First-principles data

PET-MAD-S 1.6+D3(BJ) (machine-learned potential) run on MgCdZn2TeSe3 (space group Cm), +1.5% shear strain between [010] and [001] finished: strain energy = 0.379 meV atom⁻¹, shear stress = 0.329 GPa
PBEsol run on SrCaLa4In2N2 (space group I4/mmm), +1.2% uniaxial strain along [110] (remark: without LO-TO splitting) finished: ω_max(Γ) = 369 1/cm
r2SCAN run on NbAu2 (space group P6/mmm) finished: volume per atom = 17.2 Å^3/atom [experiment: volume = 16.89 Å³/atom (diffraction)]
LDA run on Na2Li2SnO4 (space group C2/m) finished: electron band mass = 0.38 m0
optPBE-vdW run on SrMg2H6 (space group P-31m), -2.25% biaxial strain in the (11-20) plane finished: volume per atom = 12.8 Å^3/atom
evGW0@r2SCAN run on pseudocubic Si3P4 (space group P-43m) finished: computed Eg^dir = 1.171 eV
r2SCAN run on KAgC2N2 (space group C2/m) finished: computed energy band gap = 3.67 eV
PBEsol run on chalcopyrite ZnSiAs2 (space group I-42d), at 2 GPa finished: softest optical mode frequency at q = 0 (negative if unstable) = 68.99 1/cm
GFN1-xTB (tight binding) run on In2AlP2As (space group P3m1), -3% biaxial strain in the (0001) plane finished: volume per atom = 23.7 Å^3/atom
r2SCAN run on K2Mg2PAs (space group P4mm) finished: volume per atom = 25.8 Å^3/atom
PBEsol run on gallium(III) phosphide (space group P-6m2) finished: mean density of states in a window of roughly ±0.2 eV centred on EF = 0.400 states/eV per atom, mean Fermi velocity ⟨vF⟩ = 10.64 10⁵ m/s, Voigt–Reuss–Hill shear modulus = 30.42 GPa, Young's modulus (Voigt–Reuss–Hill average) = 81.56 GPa, total energy per atom referenced to the zinc-blende (B3) structure = 481.5 meV atom⁻¹, polycrystalline Poisson's ratio ν (Hill average) = 0.341 [experiment: GaP (F-43m): shear modulus = 55.3 GPa (isotropic average of measured elastic constants), Young's modulus = 139 GPa (polycrystal, 298 K); GaP (zincblende, F-43m): Poisson's ratio = 0.307]
LDA run on half-Heusler HfPtGe (remark: without LO-TO splitting) finished: ω_max(Γ) = 187 1/cm
PBEsol run on GeSiO4 (space group Cmmm) finished: ΔEf = -2.26 eV per atom
PET-MAD-S 1.6 (machine-learned potential) run on PtTe (space group Cmcm) finished: frequency of the highest optical mode at Γ in the computed cell = 160.9 1/cm
PBEsol+U run on DyNi2O6 (space group P-31m) (remark: doubtful: the gap is so narrow that the bands may be inverted) finished: harmonic mean of the directional hole effective masses = 2.173 m0
PET-OMAD-S (machine-learned potential) run on BePbSb2 (space group I-42d) finished: softest optical mode frequency at q = 0 (negative if unstable) = 43.84 1/cm